[MACE-MPA-0 (machine-learned potential)] orthorhombic yttrium dicarbide [Fmmm, No. 69]: average volume per atom = 14.0 Å³/atom [experimental value: YC2 (I4/mmm): volume = 13.95 Å³/atom (diffraction)]
[DFT-PBEsol] YInGe2O7 [C2], -1% biaxial strain in the (001) plane: average volume per atom = 13.3 Å³/atom
[PET-OMAD-S (machine-learned potential)] Nb2VRh [P4/mmm], +3% biaxial strain in the (001) plane: average volume per atom = 15.9 Å³/atom
[SCAN+rVV10] rhombohedral YScSb2 [R-3m, No. 166]: average volume per atom = 27.2 Å³/atom
[DFT-PBEsol] tetragonal ordered Mg0.4Zn0.6O [I4/mmm, No. 139], +2% (001) biaxial strain: average volume per atom = 9.8 Å³/atom
[TPSS] rhombohedral TaV2C2 [R-3m, No. 166]: average volume per atom = 11.1 Å³/atom
[DFT (LDA)] ZnInGaTe4 [I-4]: average volume per atom = 30.0 Å³/atom
[r2SCAN-L] rhombohedral Ga5N2PAs2 [R3m, No. 160]: average volume per atom = 17.6 Å³/atom
[rev-vdW-DF2] trigonal TaWSe3Te [P3m1, No. 156]: average volume per atom = 23.0 Å³/atom
[DFT-r2SCAN] cubic VRh3 [Pm-3m, No. 221]: average volume per atom = 13.4 Å³/atom [experimental value: volume = 13.55 Å³/atom (diffraction)]
[PET-OMAD-S (machine-learned potential)] AlScIn2N4 [P2/m]: average volume per atom = 11.2 Å³/atom
[r2SCAN+SOC] cubic LiCu3TiSe4 [P-43m, No. 215]: average volume per atom = 20.6 Å³/atom
[DFT-PBEsol] orthorhombic Ca2Au3Si [Pmm2, No. 25]: average volume per atom = 21.1 Å³/atom
[r2SCAN+D3(BJ)-ATM] monoclinic CsNaZnO2 [C2/c, No. 15]: average volume per atom = 16.3 Å³/atom
[WC] monoclinic LiC2N2Br [C2/m, No. 12]: average volume per atom = 16.2 Å³/atom
[AM05] K2PtTe2 [Immm]: average volume per atom = 32.7 Å³/atom
[vdW-DF-cx] SrRu2GeAs [I4mm]: average volume per atom = 19.0 Å³/atom
[PET-OMat-S (machine-learned potential)] wolframite-type MgMoO4 [P2/c], -3.6% biaxial strain in the (001) plane: average volume per atom = 10.7 Å³/atom [experimental value: unstrained MgMoO4 (C2/m): volume = 13.23 Å³/atom (293 K, diffraction)]
[vdW-DF3-opt1] monoclinic ordered CuGaSe0.5S0.5Te [C2, No. 5]: average volume per atom = 23.4 Å³/atom
[PET-OMAD-S (machine-learned potential)] orthorhombic distrontium cuprate [Immm, No. 71], +1% (010) biaxial strain: average volume per atom = 14.4 Å³/atom [experimental value: unstrained Sr2CuO3 (Immm): volume = 14.54 Å³/atom (diffraction)]
[DFT-HSE06] rhombohedral YScO2 [R-3m, No. 166]: average volume per atom = 16.6 Å³/atom
[DFT-HSE06] Al7Sn3 [C2/m]: average volume per atom = 19.9 Å³/atom
[DFT-PBEsol] tetragonal ordered RuRh2In2.5Ga0.5 [I4mm, No. 107], [110] axis strained uniaxially by +3%: average volume per atom = 15.9 Å³/atom
[DFT-HSE06] orthorhombic WRh [Pmma, No. 51]: average volume per atom = 14.4 Å³/atom